Calculated properties

| crystal | space group | system | method | remark | result | measured |
|---|---|---|---|---|---|---|
| cubic lead difluoride | Fm-3m | - | PBEsol | - | highest phonon at Γ with LO-TO splitting 321 cm⁻¹; LO phonon at Γ 321 cm⁻¹ | zone-centre LO phonon = 338 cm⁻¹ (fluorite, 298 K) |
| α-BaZn2As2 | Pnma | - | vdW-DF2 | - | volume 26.4 Å³ per atom | volume = 23.19 Å³/atom (diffraction) |
| orthorhombic Cs2MgGe3Se8 | P2_12_12_1 | - | PBE0 | - | volume 34.2 Å³ per atom | volume = 30.95 Å³/atom (293 K, diffraction) |
| orthorhombic Sr2Si5N8 | Pmn2_1 | - | r²SCAN+rVV10 | - | energy of formation -1.46 eV per atom | - |
| AlB2-type tantalum diboride | P6/mmm | - | optB88-vdW | - | bulk modulus 300 GPa | bulk modulus = 336.3 GPa (AlB2-type hexagonal, powder, equation of state from high-pressure X-ray diffraction) |
| cubic perovskite cesium lead trichloride | - | - | r²SCAN+rVV10 | - | elastic constant C33 63.1 GPa; elastic constant C44 5.4 GPa; elastic constant C66 5.4 GPa | C44 = 5.04 GPa (by ultrasound) |
| monoclinic BiCdO2Cl | P2_1/m | - | MS2 | - | lattice constant a 6.105 Å; lattice constant b 4.170 Å; lattice constant c 7.559 Å; cell angle β 99.93 degrees | a = 7.588, b = 4.14, c = 6.059 Å (293 K, powder X-ray diffraction, on the paper's own axes) |
| Li2EuGeS4 | I-42m | - | HSEsol | in its own antiferromagnetic order | net moment 0.00 μB per atom | - |
| orthorhombic gadolinium ferrite | - | - | r²SCAN | - | computed band gap 1.68 eV | band gap = 2.18 eV (powder, UV-vis diffuse reflectance) |
| α-calcium silicon nitride | - | - | BEEF-vdW | - | computed band gap 3.61 eV | optical gap = 4.16 eV (orthorhombic, approximate value, diffuse reflection spectrum) |
| delafossite LaCuO2 | R-3m | - | vdW-DF-cx | - | lattice constant a 3.826 Å; lattice constant c 16.891 Å | a = 3.83, c = 17.1 Å (diffraction) |
| monoclinic zirconium trisulphide | P2_1/m | - | vdW-DF-cx | - | volume 20.4 Å³ per atom | - |
| K2ReH9 | P-62m | - | HSE06 | - | energy of formation -0.31 eV per atom | - |
| hexagonal Mn3Sn | P6_3/mmc | - | SCAN | in the listed cell's axes, as a mean over any domains of the calculated Cmcm structure | elastic constant C11 93.9 GPa; elastic constant C12 -7.5 GPa; elastic constant C13 28.7 GPa; elastic constant C33 158 GPa; elastic constant C44 49.1 GPa; elastic constant C66 50.7 GPa | C13 = 18.1 GPa (hexagonal kagome, antiferromagnetic, single crystal, 300 K, resonant ultrasound spectroscopy), C33 = 165.3 GPa (hexagonal kagome, antiferromagnetic, single crystal, 300 K, resonant ultrasound spectroscopy), C44 = 52 GPa (hexagonal kagome, antiferromagnetic, single crystal, 300 K, resonant ultrasound spectroscopy), C66 = 50.8 GPa (hexagonal kagome, antiferromagnetic, single crystal, 300 K, resonant ultrasound spectroscopy) |
| NdAlO3 | R-3c | - | PBE0 | - | volume 10.6 Å³ per atom | volume = 10.69 Å³/atom (diffraction) |
| ThOS | P4/nmm | on the r2SCAN structure | DD-RSH-CAM with spin-orbit coupling | - | computed least direct gap 2.17 eV | optical gap = 2.22 eV (at an unstated temperature, by optical absorption, on a single crystal) |
| orthorhombic silver(I) iodate | Pca2_1 | - | rVV10 | - | volume 15.8 Å³ per atom | volume = 15.94 Å³/atom (diffraction) |
| orthorhombic Fe4O5 | Cmcm | - | r²SCAN | - | net moment 0.49 μB per atom | - |
| Cu2SnS3 | Cc | - | r²SCAN+D3 | - | volume 19.6 Å³ per atom | volume = 20.06 Å³/atom (293 K, diffraction) |
| hexagonal In2BP3O12 | P6_3/m | - | RPBE | - | volume 13.6 Å³ per atom | volume = 12.42 Å³/atom (293 K, diffraction) |
| hexagonal Cs2W3O9(TeO3) | P6_3 | - | r²SCAN0 | - | computed band gap 5.12 eV | - |
| SmBiW2O9 | Pnma | - | r²SCAN+D4 | - | energy of formation -2.54 eV per atom | - |
| BaSnS2 | P21/c | - | HSE06 | - | lattice constant a 6.129 Å; lattice constant b 12.356 Å; lattice constant c 6.293 Å; cell angle β 95.64 degrees | a = 6.092, b = 12.162, c = 6.246 Å (monoclinic, P21/c setting, powder XRD, on the paper's own axes) |
| diamond cubic Si | Fd-3m | - | vdW-DF2 | without LO-TO splitting | top optical phonon 490 cm⁻¹ | highest zone-centre phonon = 520.2 cm⁻¹ (diamond, single crystal, 298 K, Raman scattering) |
| EuF2 | Fm-3m | - | HSEsol | - | spin moment of Eu 6.80 μB | - |
| hexagonal Hg3AsS4Br | P6_3mc | - | PBE0 | - | computed band gap 3.20 eV | optical gap = 2.43 eV (taken as an indirect gap, at room temperature, from a Tauc plot of absorption, on a single crystal) |
| orthorhombic Sr4V2O4(Se2O5)(SeO3)4 | Fdd2 | at the r2SCAN geometry | PBE0 | - | computed band gap 4.92 eV | band gap = 2.66 eV (powder, UV-vis diffuse reflectance) |
| CrB-type ZrPd | - | - | optB88-vdW | - | energy of formation -0.69 eV per atom | ZrPd (Cm): formation enthalpy = -122.6 kJ/mol, or -0.6353 eV/atom (high-temperature mixing calorimetry at 1400 K) |
| orthorhombic lithium perchlorate | Pnma | - | revPBE+D3 | - | lattice constant a 8.740 Å; lattice constant b 6.859 Å; lattice constant c 4.864 Å | a = 8.645, b = 6.851, c = 4.825 Å (173 K, diffraction, on the paper's own axes) |
| scheelite-type barium tungsten oxide | - | - | r²SCAN0 | - | electronic permittivity 3.07 | - |
| RhPb | P6/mmm | - | PET-MAD (a learned potential that was trained on r²SCAN), at its own relaxed structure and not DFT's | - | volume 21.0 Å³ per atom | volume = 20.61 Å³/atom (diffraction) |
| B2 caesium bromide | - | - | BLYP | - | highest phonon at Γ with LO-TO splitting 92.3 cm⁻¹; LO phonon at Γ 92.3 cm⁻¹ | zone-centre LO phonon = 113 cm⁻¹ (CsCl type) |